Simulation summary

PET-OMat-S (machine-learned potential) predicts that tetragonal perovskite lead titanate (-2% (001) biaxial strain) has a volume of 14.0 Å³ per atom. When unstrained PbTiO3 (P4mm) is measured, the volume is 12.67 Å³/atom (158 K, diffraction).

PBE gives orthorhombic HfSi2O6 [C222, #21] (pressure: 12 GPa) a mean electron effective mass of 0.64 electron masses.